Calculated properties

crystal, space group, system, measured, theory, remark, result
lutetium oxycarbonate, No. 63, -, -, r2SCAN meta-GGA, -, volume 11.5 Å³/atom
CsSn7Se8S6, R-3, -, -, r2SCAN+rVV10, -, volume 29.2 Å³/atom
Ca8Ni15SiO40, No. 6, -, -, r2SCAN+U, -, bulk modulus 99 GPa
Hf8NiC4S8, No. 156, -, -, DFT (PBEsol), the magnetic order is undecided, largest atomic moment 0.32 μB; magnetisation 0.02 T; size of the spin polarisation at Fermi level 27 %; lead of parallel spins over the best other order 1 meV per magnetic atom
Sn3GaZr4Po4, No. 111, -, -, r2SCAN meta-GGA, -, formation energy -0.61 eV/atom
Sn3AgK3Se8, No. 125, -, band gap = 1.8 eV, r2SCAN+rVV10, -, computed band gap 1.46 eV
Sn2TeI2, No. 62, -, -, HSE06 hybrid DFT, -, computed least direct gap 1.65 eV
Ti4KAsO2Te2, No. 123, -, -, r2SCAN meta-GGA, -, net magnetic moment 0.00 μB/atom
Mg12Hf11CrB47C, Cm, -, -, DFT (PBEsol), -, net magnetic moment 0.00 μB/atom
Zn3NiMg2, No. 166, -, -, HSE06 hybrid DFT, -, net magnetic moment 0.00 μB/atom
NiRhAs, P4/nmm, "(112) surface, no spin", -, r2SCAN+rVV10, -, surface energy 1.91 J/m2
TaCuCs2Se4, No. 59, -, -, r2SCAN+rVV10, -, elongation of the equilibrium shape 2.49; flatness of the equilibrium shape 1.26; share of the equilibrium shape on its main form of face 63 %; mean surface energy of the equilibrium shape 0.26 J/m²; formation energy of a 5 nm particle -1.076 eV per atom; sphericity of the equilibrium shape 0.80
Fe3MnN4, No. 115, transition: Curie, -, r2SCAN disordered spins, -, mean-field Curie temperature from disordered spins 1363 K
pyrochlore Mn2Lu2O7, -, -, "saturation moment per atom = 0.4727 μB (powder, 5 K, magnetization versus field)", r2SCAN meta-GGA, -, net magnetic moment 0.55 μB/atom
Hf15MoC16, R-3m, -, -, r2SCAN meta-GGA, -, bulk modulus 251 GPa
OsCo2Ge4Te2, No. 14, -, -, r2SCAN meta-GGA, -, net magnetic moment 0.00 μB/atom
CdBeSi2As4, No. 82, -, -, HSE06 hybrid DFT, -, computed band gap 1.80 eV
WB6O12, No. 148, -, -, r2SCAN meta-GGA, -, density 3.62 g/cm³; cohesive energy 6.61 eV/atom
potassium zirconate, No. 12, -, "K2ZrO3 (Pnma): density = 3.3 g/cm³ (single crystal, X-ray density, X-ray diffraction)", r2SCAN meta-GGA, -, density 3.89 g/cm³; energy above competing phases -28 meV/atom; cohesive energy 5.34 eV/atom
CsNb12C8Se8, P-3m1, (0001) surface, -, r2SCAN meta-GGA, -, work function 1.95 eV
Ta9Nb7C12N6, P-31m, -, -, r2SCAN meta-GGA, -, volume 11.4 Å³/atom
CdMgTeSe, No. 160, Cu(i), -, r2SCAN+rVV10, may include the filling of a band, binding energy of one added Cu atom -2.18 eV
MoSi62N, No. 160, -, -, r2SCAN meta-GGA, -, computed band gap 0.40 eV
BaMgGeO4, P63, -, -, HSE06 hybrid DFT, -, computed band gap 5.48 eV